* triclinic Cd₈Zn₄Se₃S₅Te₄ (space group P1): PBE+D3 (remark: doubtful: it includes the strain energy of another functional's geometry) E_form -0.6 eV atom⁻¹
* B20 rhodium silicide, (001) surface, 9.4 Å film: PBE surface energy σ 1.4 J/m2
* trigonal ZrSnTe₄ (space group P3m1), neutral Va_Te (site 1 of 4), 24-atom cell, from the pure elements: PBE+D3(BJ) E_form 3.1 eV
* tetragonal AuIn₄ (space group I4/mmm), neutral Va_Au, 25-atom cell: optB88-vdW density of electronic states g(E) within roughly 0.4 eV on either side of the Fermi level 0.420 states/eV per atom
* tetragonal Ti₂Ru₂IrRhAl₂ (space group I4mm), Ni_Ir, 1 in 4: r2SCAN a 4.314 Å, cell length c 11.93 Å, average distance from the dopant site to its 14 nearest neighbors 2.788 Å, volume change per atom -0.528 %
* orthorhombic TiIrO₄ (space group Cmmm): PW91 density of electronic states g(E) within roughly 0.4 eV on either side of the Fermi level 0.346 states/eV per atom
* tetragonal yttrium dicarbide (space group I4/mmm), neutral Va_C, 24-atom cell, C-rich: rSCAN (remark: doubtful: it includes the strain energy of another functional's geometry) E_form 0.7 eV
* cubic Li₂AgSn (space group F-43m), neutral Va_Ag, 32-atom cell, from the pure elements: SCAN (remark: doubtful: it includes the strain energy of another functional's geometry) E_form 1.5 eV
* monoclinic ordered In₀.₇₅Al₀.₂₅As (space group Cm), (010) surface, 4.2 Å film: LDA average nearest-neighbor distance ⟨dNN⟩ 2.480 Å, film thickness measured between the outermost atomic centers 2.911 Å, closest atom–atom distance 2.387 Å
* quartz (silica) (space group P3₁21), (0001) surface, 5.5 Å film: HSE06@PBE calculated band gap 5.4 eV [expt.: bulk SiO2 (quartz, P3121): band gap = 9.0 eV (approximate)]
* AuCu3-type ScIn₃ (space group Pm-3m), (111) surface, 7.7 Å film: LDA (remark: doubtful: it includes the strain energy of another functional's geometry) surface energy σ 0.9 J/m2
* PbSb2O6-type SrSb2O6 (space group P-31m), neutral O vacancy, 27-atom cell: HSE06 calculated largest gap near EF 2.369 eV, calculated E_gap (HOMO-LUMO) 2.369 eV [expt.: undoped SrSb2O6 (P-31m): band gap = 5.0 eV (powder, optical)]
* monoclinic GeSi₂C₂Sn (space group Cm): PET-OMAD-S (machine-learned potential) Debye temperature derived from elastic moduli 509.0 K
* Hg5Se4Te (space group I-4m2), (100) surface, 6.6 Å film: HSE06 calculated minimum direct band gap 1.258 eV
* SiGe (space group P-6m2), (11-20) surface, 11.7 Å film, hydrogen-capped: r2SCAN γ (relative to bulk and molecular H₂) 0.241 J/m2
* monoclinic yttrium niobate (YNbO₄) (space group P2/c): HSE06@PBE calculated band gap 5.4 eV [expt.: YNbO4 (C2/c): optical gap = 4.4 eV (luminescence excitation spectrum)]
* Nb₂Mn, (0001)-oriented film, about 11 Å thick ({111} on the underlying cubic axes), with Ti for the outermost Nb: PBEsol net magnetic moment μ 0.0 μ_B/atom
* 2H-tin disulfide, ultrathin sheet, 2 layers: LDA calculated band gap 1.2 eV [expt.: SnS2 (P-3m1): band gap = 2.27 eV (monolayer)]
* orthorhombic Cd₄ZnS₃Se₂ (space group Imm2): PBEsol E_form -0.6 eV atom⁻¹
* Ge3Sb2S3Te3 (space group Cm): PET-MAD-S 1.6 (machine-learned potential) E_form -0.1 eV atom⁻¹
* trigonal Pb₃BrI₅ (space group P3m1), Se_I (site 1 of 5), 1 in 20: optB88-vdW (remark: doubtful: it includes the strain energy of another functional's geometry) substitution energy 2.0 eV
* monoclinic ordered Hf₀.₅Zr₀.₅O₂ (space group C2/m), (100) surface, 11.8 Å film: PBEsol (remark: doubtful: the cell's symmetry or starting geometry may have kept it from a lower structure) ionization potential (IP) 6.8 eV
* FeI2 (space group P-3m1), sheet, 4 layers: LDA density of electronic states g(E) within roughly 0.2 eV on either side of the Fermi level 1.299 states/eV per atom, DOS spin polarization near EF -95.04 %, highest spin magnetic moment among all atomic sites 3.377 μ_B
* orthorhombic SrCaSi (space group Pnma), (010) surface, 9.8 Å film: HSE06@PBE ionization potential (IP) 3.0 eV